In experiments on Cr3Te4 (C2/m), the work function is 5.49 eV (film, 7 nm, synchrotron photoemission). r²SCAN gives monoclinic Cr3Te4 (100) a work function φ of 5.23 eV.
r²SCAN gives tetragonal intermetallic Ti2CrRh (001) in P4/mmm, no. 123 a work function φ of 3.92 eV.
r²SCAN predicts that tetragonal manganese aluminum silicide MnAl2Si (111) in P42/mnm, no. 136 (spin polarisation off) has a work function φ of 4.40 eV.
r²SCAN predicts that gamma′-Ni3Ga (110) has a work function φ of 4.34 eV.
r²SCAN gives the (101) surface of Sc6Te2Se in C2/m a work function φ of 3.03 eV.
r²SCAN predicts that B2 HfCo (210) in Pm-3m, no. 221 has a work function φ of 3.91 eV.
r²SCAN gives hexagonal intermetallic Zr5CuBi3 (10-10) in P63/mcm, no. 193 a work function φ of 4.01 eV.
In the lab, Al (fcc, Fm-3m) shows a work function of 4.19 eV. r²SCAN gives the (311) surface of Al in Fm-3m a work function φ of 4.26 eV.
r²SCAN gives the (131) surface of MgTi5N6 in C2/m a work function φ of 2.73 eV.
r²SCAN predicts that monoclinic titanium nitride Ti4N (11-2) in C2/m, no. 12 has a work function φ of 4.02 eV.
r²SCAN predicts that the (001) surface of Mn3Ga4 in C2/m has a work function φ of 4.90 eV.
r²SCAN gives tetragonal intermetallic BaYTl2 (103) in P4/mmm, no. 123 a work function φ of 2.69 eV.